Sc3InN4 [I4/mmm], +2% uniaxial strain along [001] / HLE17 / calculated E_g 1.08 eV
GaB₇N₈ [No. 156] / PET-MAD-S 1.6 (machine-learned potential) / average volume per atom 6.5 Å^3/atom
TaCu₂ [No. 139] / rSCAN / calculated E_g 0.00 eV
Mg₂Al₂Te₄Se [No. 164] / HSE06+D3 / softest optical mode frequency at q = 0 (negative if unstable) 25.93 cm^-1
CaCl₂ [No. 136] / MACE-MPA-0 (machine-learned potential) / average volume per atom 29.3 Å^3/atom; vs expt.: CaCl2 (Pnnm): volume 28.09 Å³/atom (diffraction)
Ag₂ZnSiSSe₃ [No. 8] / r²SCAN+D3(BJ) / calculated direct band gap 1.127 eV
SnTe [No. 62], biaxially strained by -1% in the (100) plane / HISS+SOC / calculated E_g 0.28 eV; vs expt.: unstrained SnTe (rock salt, Fm-3m): band gap 0.18 eV
Cd₃Pt₄Cu [No. 139] / DFT (r2SCAN) (remark: doubtful: two programs disagree under PBEsol) / c 15.18 angstrom
Na2HgSiSSe3 [Cm] / DFT-PBEsol / formation energy per atom -0.68 eV atom⁻¹
Rb₂SiP₂ [No. 72] / hybrid DFT (HSE06) / calculated E_g 1.96 eV
AuCu₂ [No. 71] / DFT (r2SCAN) / bulk elastic modulus 159 GPa
NaTlS [No. 129] / vdW-DF2 / effective mass of electrons 0.29 m_0